DFT results

Task: estimate the DFT-HSE06 result for hcp indium metal.
Answer: calculated band gap 0.0 eV
Measurements on In (I4/mmm) find a band gap of 0 eV (a metal, no gap).

Task: estimate the B3LYP result for In3Ga4P4As3 (space group R3m).
Answer: calculated band gap 1.2 eV

Task: estimate the PBEsol+SOC result for ordered W0.25Mo0.75Ru (space group P-6m2).
Answer: calculated band gap 0.0 eV

Task: estimate the evGW@r²SCAN result for Ag2ZnSiS2Se2 (space group C2).
Answer: calculated band gap 2.1 eV